GdNi2Si2 (I4/mmm): calculated and measured properties

### Lattice constant a
| source | value | notes |
|---|---|---|
| DFT-PBEsol | 3.944 Å | calculated |
| measured | 3.973 Å | polycrystal, 20 K, neutron powder diffraction |

### Lattice constant c
| source | value | notes |
|---|---|---|
| DFT-PBEsol | 9.474 Å | calculated |
| measured | 9.583 Å | polycrystal, 20 K, neutron powder diffraction |